Q: What does r²SCAN+rVV10 give for CsAu4Cd4 (space group P4/mmm)?
A: The V/N is 23.2 Å^3/atom.

Task: estimate the r²SCAN+rVV10 result for Ag2BaS2 (space group R-3m).
Answer: V/N 24.8 Å^3/atom
As measured, Ag2BaS2 (P-3m1) has a volume of 23.97 Å³/atom (diffraction).

Q: What does r²SCAN give for BaBe2Si2 (space group I4/mmm)?
A: The V/N is 17.8 Å^3/atom.

Q: What does r²SCAN give for GeSiZr (space group Cmcm)?
A: The V/N is 17.5 Å^3/atom.

Q: What does HSE give for NaSbSr (space group Pnma)?
A: The V/N is 32.0 Å^3/atom.

Q: What does r²SCAN give for MgMoN4Sr2 (space group I-4)?
A: The V/N is 15.9 Å^3/atom.

Q: What does r²SCAN give for BSiY (space group I41md)?
A: The V/N is 15.0 Å^3/atom.

Task: estimate the r²SCAN+rVV10 result for Br3K (space group Pbca).
Answer: V/N 32.9 Å^3/atom

Q: What does r²SCAN give for CsCu2Se2 (space group Pmm2)?
A: The V/N is 33.3 Å^3/atom.

Task: estimate the r²SCAN result for Ni4Ge3P9 (space group R3).
Answer: V/N 15.4 Å^3/atom

Task: estimate the r²SCAN result for CsAlO2 (space group Immm).
Answer: V/N 20.5 Å^3/atom
Experimentally, CsAlO2 (Fd-3m) has a volume of 16.60 Å³/atom (diffraction).

Q: What does r²SCAN+rVV10 give for TlAlS2 (space group I-4m2)?
A: The V/N is 22.8 Å^3/atom.

Task: estimate the vdW-DF3-opt2 result for InOI (space group Pmmn).
Answer: V/N 24.3 Å^3/atom

Q: What does r²SCAN give for SrAuSn3 (space group I4mm)?
A: The V/N is 27.8 Å^3/atom.

Task: estimate the r²SCAN result for SrAuSi3 (space group I4mm).
Answer: V/N 19.4 Å^3/atom

Task: estimate the r²SCAN+rVV10 result for NaPbOBr (space group P4/nmm).
Answer: V/N 23.7 Å^3/atom

Task: estimate the r²SCAN+rVV10 result for Pb2RbSbTe (space group R3m).
Answer: V/N 37.4 Å^3/atom

Q: What does GGA-PBEsol give for BiF6Fr (space group R-3)?
A: The V/N is 20.2 Å^3/atom.

Q: What does GGA-PBEsol give for Sr3Ir4Zn4 (space group I-43m)?
A: The V/N is 20.9 Å^3/atom.

Q: What does r²SCAN+rVV10 give for Be2P2Se6 (space group R-3)?
A: The V/N is 20.9 Å^3/atom.

Q: What does r²SCAN give for Bi2Ga4O9 (space group Pbam)?
A: The V/N is 13.0 Å^3/atom.
Experimentally, it has a volume of 13.00 Å³/atom (diffraction).

Task: estimate the r²SCAN result for GaIn2Ni3 (space group P-6m2).
Answer: V/N 15.9 Å^3/atom

Q: What does r²SCAN give for AlCu42Ni8Pa14 (space group P-6)?
A: The V/N is 14.9 Å^3/atom.

Task: estimate the r²SCAN result for CaGeH2O4 (space group Fdd2).
Answer: V/N 10.4 Å^3/atom

Task: estimate the r²SCAN+rVV10 result for HgNSc3 (space group Pm-3m).
Answer: V/N 17.2 Å^3/atom

Q: What does r²SCAN give for SrPb(CN2)2 (space group R-3m)?
A: The V/N is 17.3 Å^3/atom.

Task: estimate the r²SCAN+rVV10 result for AsH2Rb (space group C2).
Answer: V/N 22.9 Å^3/atom

Task: estimate the r²SCAN result for TiBeB4 (space group Immm).
Answer: V/N 8.1 Å^3/atom

Q: What does r²SCAN+rVV10 give for AsBa3Br3 (space group Pmmm)?
A: The V/N is 41.0 Å^3/atom.

Task: estimate the r²SCAN result for Au3Rb2 (space group Immm).
Answer: V/N 29.2 Å^3/atom
When Au3Rb2 (Immm) is measured, the volume is 28.51 Å³/atom (diffraction).

Task: estimate the HSE result for Cu2HgS4Si (space group Pmn21).
Answer: V/N 19.6 Å^3/atom

Task: estimate the rev-vdW-DF2 result for Cl2CuO2Sr2 (space group I4/mmm).
Answer: V/N 17.5 Å^3/atom
Measurements on it find a volume of 17.63 Å³/atom (diffraction).